DFT results

compound, space group, expt., functional, volume [Å³/atom]
Ti2AlN, "P63/mmc, No. 194", -, RPBE, 14
CsTmZnTe3, Cmcm, "volume 34.86 Å³/atom (153 K, diffraction)", r2SCAN+rVV10, 35
chlorargyrite (AgCl), -, volume 21.33 Å³/atom (diffraction), r2SCAN0, 22
MoSi2-type Hf2Cu, "I4/mmm, No. 139", volume 18.64 Å³/atom (diffraction), optB86b-vdW, 18